Computed values

rhombohedral Sr₆BiAl(BO₃)₆ (No. 148) | HSE | calculated least direct gap 5.59 eV
hexagonal LiI (No. 186) | r²SCAN | calculated least direct gap 5.07 eV [expt.: LiI (P63mc): optical gap 6.12 eV (film, exciton spectrum)]
tetragonal GaOF (No. 92) | r²SCAN | calculated least direct gap 3.79 eV
orthorhombic Cd₂MnTe₃ (No. 44) | HSE | calculated least direct gap 2.09 eV | calculated band gap with spin-orbit coupling 1.92 eV
monoclinic Zn₃(BO₃)₂ (No. 15) | HSE | calculated least direct gap 4.98 eV
monoclinic ZnVO₃ (No. 15) | r2SCAN+U | calculated least direct gap 0.69 eV
cubic Bi₁₂SnO₂₀ (No. 197) | HSE | calculated least direct gap 3.97 eV | calculated band gap with spin-orbit coupling 3.22 eV [expt.: band gap 2.86 eV (powder, 295 K, diffuse reflectance)]
hexagonal La₃FeInS₇ (No. 173) | HSE | calculated least direct gap 2.93 eV
orthorhombic AlPSe₂S₂ (No. 16) | HSE | calculated least direct gap 3.13 eV | density 2.28 g/cm³ | energy above competing phases 11 meV/atom
monoclinic P (No. 12) | HSE | calculated least direct gap 3.74 eV [expt.: P (black phosphorus (orthorhombic), Cmce): band gap 0.33 eV (4.4 K, scanning tunneling spectroscopy)]
tetragonal SrCa(O₂)₂ (No. 123) | HSE | calculated least direct gap 4.77 eV
monoclinic MgZn₃O₄ (No. 8) | HSE | calculated least direct gap 3.06 eV | density 4.96 g/cm³ | energy above competing phases 19 meV/atom [expt.: MgZn3O4 (alloy, P63mc): band gap 3.83 eV (film, optical absorption)]
tetragonal Rb₃YF₆ (No. 139) | HSE | calculated least direct gap 7.00 eV | calculated band gap with spin-orbit coupling 6.97 eV
In2SnTe (I-42d) | HSE | calculated least direct gap 0.23 eV | density 5.41 g/cm³ | energy above competing phases 16 meV/atom
rhombohedral BiAl(BO₃)₂ (No. 148) | HSE | calculated least direct gap 5.80 eV
tolovkite (IrSbS) (P213) | HSE | calculated least direct gap 2.32 eV